ε-indium monoselenide, freestanding sheet, 1 layer; HSE06@PBE; ionization potential 6.4 eV
Ga2InP2As(010) in Imm2, 18.0 Å film; DFT (PBEsol); average distance from each atom to its closest neighbor 2.399 angstrom; film thickness measured between the outermost atomic centers 16.66 angstrom; closest atom–atom distance 2.351 angstrom
BiSbSeTe2 in R3m, freestanding sheet, 3 layers; DFT (PBE); calculated band gap 0.2 eV
SnSi2CGe2(11-20) in P3m1, 3.8 Å film; PET-OMat-S (machine-learned potential); surface energy σ 0.9 J m⁻²
HfMoN2 in P-6m2, neutral Mo vacancy, 32-atom cell; DFT (PBEsol); electronic density of states near the Fermi level (within about 0.4 eV) 0.447 states/eV per atom
HfTaNbC3(110) in I4mm, 6.8 Å film; rSCAN; electronic density of states near the Fermi level (within about 0.2 eV) 0.219 states/eV per atom
Li3In in Fm-3m; DFT (PBE); formation energy from the elements -0.3 eV atom⁻¹
TiS2 (titanium disulfide) in P-3m1, freestanding sheet, 1 layer; LDA (VWN); calculated band gap 0.0 eV; vs lab value: TiS2 (P-3m1): band gap = 1.0 eV (film, 1 layer, ARPES)
MoCo2B4, (001) thin film, about 12 Å thick, with Ni for the outermost Co; DFT-LDA; work function φ 5.3 eV
Na3I2Br(11-20) in P-6m2, 4.3 Å film; hybrid DFT (HSE06); ionization potential 7.3 eV
GeSi5N8 in I-4, neutral N vacancy (next to 1 Ge and 2 Si), 28-atom cell, from the pure elements; DFT (PBE); defect formation energy 4.0 eV
beta-Si3N4 in P63/m, Sb substituting for Si, 1 in 12; r2SCAN+rVV10 (remark: doubtful); total magnetic moment per cell 0.333 Bohr magnetons; max. atomic spin moment m_s 0.070 Bohr magnetons
wurtzite aluminum nitride(11-20), 6.2 Å film; HSE06@PBE; calculated band gap 4.1 eV; vs lab value: bulk AlN (2H, P63mc): band gap = 6.2 eV (300 K)
M'-type yttrium tantalate; DFT (PBE); closest atom–atom distance 1.881 angstrom
3R-MoS2 in R3m; PBE0@PBE; calculated lowest direct bandgap 2.939 eV
Na2BiSbO4 in C2; MACE-MPA-0 (machine-learned potential); aggregate shear-wave velocity V_S 1.984 km/s; θ_D from the mean sound velocity 259.8 K
In2PSb in P3m1; DFT (PBEsol); lattice parameter along the a axis 4.368 angstrom; unit-cell edge length c 7.220 angstrom; crystallographic density D_x 5.322 g/cm3; average distance from each atom to its closest neighbor 2.622 angstrom; closest atom–atom distance 2.553 angstrom
Al5N3As2(100) in I-4m2, 5.3 Å film; vdW-DF; calculated band gap 0.0 eV
ZrGeO4 in I41/a, neutral Ge vacancy, 24-atom cell, from the pure elements; DFT (PBE) (remark: doubtful: it includes the strain energy of another functional's geometry); defect formation energy 10.6 eV
Mg2CdHgTe4 in Pm, neutral Te on the Hg site, 32-atom cell; DFT (r2SCAN); avg. 1NN radial relaxation around the defect (+ outward, − inward) 0.213 angstrom; displacement d_max of the most displaced host atom 0.298 angstrom
In2AlPAs2 in P3m1; MACE-MPA-0 (machine-learned potential); stiffness matrix element C44 22.13 GPa; Poisson's ratio ν_H in the Hill approximation 0.318; Vickers hardness (empirical model) 3.895 GPa; polycrystalline P-wave velocity 4.585 km/s; aggregate shear-wave velocity V_S 2.370 km/s; θ_D from the mean sound velocity 265.4 K
Zn2In2Se3S in P4/mmm; PET-OMat-S (machine-learned potential); volume per atom 22 Å³/atom
PdNiGe in P4/nmm, (100) surface, 9.1 Å film; RPBE; electronic density of states near the Fermi level (within about 0.2 eV) 0.381 states/eV per atom
PtNiO4 in C2/m; vdW-DF-C09 (remark: doubtful: it includes the strain energy of another functional's geometry); formation energy from the elements -0.8 eV atom⁻¹